- SnO2 (space group No. 227): DFT-PBEsol volume 28.8 Å³ per atom; vs expt.: SnO2 (P42/mnm): volume 11.92 Å³/atom (diffraction)
- RuPtAg2Al8 (space group No. 5): DFT (r2SCAN) theoretical band gap 0.00 eV
- WSnS4 (space group No. 164): DFT (r2SCAN) (remark: doubtful: it includes the strain energy of another functional's geometry) formation energy -0.42 eV per atom
- CaGaAl2As (space group P3m1), -1% uniaxial strain along [0001]: PW91 volume 22.1 Å³ per atom
- CsMnBO3 (space group No. 198): DFT (r2SCAN) largest spin moment on one atom 4.540 μB
- tetragonal SrTiO3 (space group No. 140): DFT-PBE electron effective mass 0.62 electron masses; vs expt.: electron mass 1.5 m_e (single crystal, quantum oscillations)
- Li2MgCrF7 (space group Ima2): DFT (r2SCAN) magnetic moment 0.27 μB per atom
- Mo2P3F3 (space group No. 65): PET-MAD-S 1.6 (machine-learned potential) (remark: without LO-TO splitting) highest zone-center phonon 517 cm⁻¹
- TaNb3C2N2 (space group I4/mmm), -0.5% biaxial strain in the (001) plane: DFT-PBEsol volume 10.7 Å³ per atom
- MgSnO2 (space group No. 99), under an applied pressure of 2 GPa: PBE+D3(BJ) lattice constant a 3.846 Å, lattice constant c 4.289 Å, density 4.580 g/cm³, mean distance to the nearest neighbour 2.051 Å, shortest distance from Sn to its first shell of neighbours 2.206 Å, longest distance from Sn to its first shell of neighbours 2.206 Å
- CuNiMn4O8 (space group No. 216): DFT-PBEsol density of states within about 0.4 eV of the Fermi level 0.491 states/eV per atom, spin polarisation near the Fermi level -76.04 %, largest spin moment on one atom 2.412 μB
- ordered W0.25Mo0.75S1.5Se0.5 (space group No. 25): PBE+rVV10L hole mass (harmonic mean over directions) 0.802 m_e
- LaBiAl2O6 (space group No. 121), biaxially strained by +1.5% in the (001) plane: PBE+D3 theoretical smallest direct gap 2.551 eV
- Hf2VSe6, 2D sheet: PW91 work function 5.57 eV
- RuRhNi2Al4 (space group R-3m): DFT-PBE density 6.913 g/cm³, mean distance to the nearest neighbour 2.547 Å, lattice constant a 4.177 Å, lattice constant c 20.47 Å, mean distance from the Rh site to its 8 nearest neighbours 2.565 Å
- GaAlAsSb (space group P3m1), +2.4% uniaxial strain along [1-100]: DFT-PBE lowest optical phonon at the zone centre (negative if imaginary) 48.57 cm⁻¹
- TiO2 (space group No. 62), +3% biaxial (001) strain at constant perpendicular cell length: DFT-PBE electron effective mass 0.99 electron masses; vs expt.: unstrained TiO2 (anatase, I41/amd): electron mass 1 m_e (approximate)
- TiSiC2 (space group No. 156): SevenNet-l3i5 (machine-learned potential) formation energy -0.17 eV per atom
- TiGeO4 (space group P21/c), -4.5% uniaxial strain along [100]: PET-MAD-S 1.6+D3(BJ) (machine-learned potential) energy relative to the unstrained cell 15.82 meV/atom, uniaxial stress, positive in tension -11.33 GPa
- GaAl5Sb6 (space group No. 8): DFT-PBEsol lattice constant a 18.94 Å, lattice constant b 4.361 Å, lattice constant c 8.723 Å, density 4.429 g/cm³, mean distance to the nearest neighbour 2.664 Å, β of the conventional cell 103.3 °
- SrPbZrTiO6 (space group Pmm2), -1.5% uniaxial strain along [001]: DFT-PBE lattice constant a 5.701 Å, lattice constant b 5.725 Å, lattice constant c 4.224 Å, density 6.384 g/cm³, mean distance to the nearest neighbour 2.073 Å, shortest distance from Zr to its first shell of neighbours 2.013 Å
- Cd2Mg2S3Te (space group Pmmm): AM05 volume 21.1 Å³ per atom
- Ba2SrSn3O9 (space group P4/mmm), +3% biaxial strain in the (001) plane, other dimensions held: HSE06@PBE theoretical smallest direct gap 2.559 eV
- SnPb2Se2Te (space group No. 71): DFT-PBE formation energy -0.47 eV per atom
- BaSrNiWO6 (space group No. 216), ε = +1.6% along [001], all other strain components zero: DFT (r2SCAN) magnetic moment 0.20 μB per atom
- ordered ZnS0.2Se0.4Te0.4 (space group No. 160), +1.2% [11-20] uniaxial strain: Stillinger-Weber (force field) volume 24.7 Å³ per atom
- PbNbO3 (space group No. 221): rSCAN theoretical band gap 0.00 eV
- LuTl3 (space group No. 221): DFT-PBE mean Fermi velocity 6.828 10⁵ m/s, Drude plasma energy (mean over directions) 6.630 eV, resistivity times mean free path, ρλ (mean over directions) 10.81 10⁻¹⁶ Ω m²
- ordered Sn0.1Ge0.1Si0.8 (space group No. 160), +1.5% biaxial (0001) strain at constant perpendicular cell length: GFN1-xTB (tight binding) theoretical smallest direct gap 0.554 eV
- MgCr2O4 (space group Cmc21), +0.5% uniaxial strain along [001]: DFT-PBE theoretical band gap 1.51 eV; vs expt.: MgCr2O4 (Fd-3m): band gap 3.47 eV (nanostructure, UV-vis absorbance)
- CuAu-ordered GaP0.5As0.5 (space group No. 115): DFT-PBEsol lowest optical phonon at the zone centre (negative if imaginary) 85.25 cm⁻¹
- ordered ZnS0.5Se0.25Te0.25 (space group No. 25), -3% biaxial (010) strain at constant perpendicular cell length: DFT-PBEsol lowest optical phonon at the zone centre (negative if imaginary) 34.79 cm⁻¹